Q: What does GGA-PBE give for TbCo4P12 in Im-3?
A: The cell parameter a is 7.795 Å.

Task: estimate the PBE+U result for orthorhombic Ag2ZnMnF7 in Imma.
Answer: formation energy per atom -2.17 eV per atom

Q: What does GGA-PBEsol give for orthorhombic ordered Ta0.5Nb0.5N in Pmm2?
A: The Debye temperature from elastic constants is 680.8 K.

Task: estimate the GGA-PBE result for RbCl in Pm-3m (+1% biaxial strain in the (110) plane, other dimensions held).
Answer: strain energy Es 0.765 meV/atom and average in-plane stress (tensile positive) 0.370 GPa

Q: What does mBJ give for cubic strontium nickel tungstate in Fm-3m (remark: doubtful)?
A: The directionally averaged hole effective mass (harmonic mean) is 0.729 m0.

Q: What does GGA-PBEsol give for orthorhombic HfZr2O6 in Immm?
A: The cell parameter a is 3.572 Å, the lattice constant b is 5.052 Å, the unit cell dimension c is 10.71 Å, the crystallographic density Dx is 7.848 g cm⁻³ and the mean nearest-neighbour (NN) spacing is 2.180 Å.

Measurements on unstrained CaMnBi2 (P4/nmm) find a volume of 28.05 Å³/atom (diffraction).
Q: What does MACE-MPA-0 (machine-learned potential) give for tetragonal CaMnBi2 in P4/nmm (+2.4% biaxial strain in the (100) plane)?
A: The cell volume per atom is 28.9 Å³/atom.

Task: estimate the GGA-PBEsol result for cubic ordered PbZr0.5Hf0.5O3 in Fm-3m (on the lattice of Pb2ZrTiO6).
Answer: mean nearest-neighbour (NN) spacing 2.176 Å and mean distance between the hafnium site and the 6 closest atoms 2.005 Å

Q: What does GGA-PBEsol give for monoclinic HfSnGe2O8 in P2/m?
A: The cell parameter a is 4.621 Å, the lattice constant b is 3.052 Å, the unit cell dimension c is 9.241 Å, the crystallographic density Dx is 7.270 g cm⁻³, the mean nearest-neighbour (NN) spacing is 1.932 Å and the angle β between the conventional lattice vectors a and c is 91.04 °.

Q: What does SevenNet-l3i5 (machine-learned potential) give for CoAl7 in Pmmm (+1.5% biaxial strain in the (001) plane) (remark: doubtful: it relaxed to a cell whose proportions differ from the given one's by over 8%)?
A: The strain energy Es is 1.422 meV/atom and the average in-plane stress (tensile positive) is 0.980 GPa.

Task: estimate the rSCAN result for NaLaTi2S6 in Amm2.
Answer: average electron effective mass 0.74 m0

Experimentally, Co0.75Mn0.25 (alloy, Fm-3m) has a saturation moment per atom of 0.5 μB (magnetisation).
Task: estimate the LAK result for orthorhombic MnCo3 in Pmmm.
Answer: net spin moment 2.16 μ_B/atom